First-principles data

formula, functional, volume per atom [Å^3/atom], experiment
monoclinic WP₂, BEEF-vdW, 14.8, volume = 14.60 Å³/atom (diffraction)